Simulation summary

At the PBEsol+DMFT level, TiSnS2Se2 in Pm (at 6 GPa) shows a largest persistent d-electron local moment in the paramagnet of 0.039 μB, a largest unscreened (instantaneous) d-shell local moment of 1.451 μB and a quasiparticle mass renormalization of 1.032.

At the PET-OMAD-S (machine-learned potential) level, PdSO4 in C2/c (remark: without LO-TO splitting) shows a highest Γ-point phonon frequency of 1113 1/cm.

In the lab, CuV2O6 (P-1) shows an ordered moment of 0.72 μB (for Cu, assuming one of two possible magnetic structures, extrapolated to 0 K, by neutron diffraction, on a powder). At the rev-vdW-DF2+U level, CuV2O6 in P-1 (under uniaxial strain of +1% in the [001] direction) shows a largest local magnetic moment (spin contribution) of 0.751 μB.

At the r2SCAN level, Zr6Ga2FeN3 in C2/m shows an average Fe-site bond length (12 nearest neighbors) of 3.072 angstrom.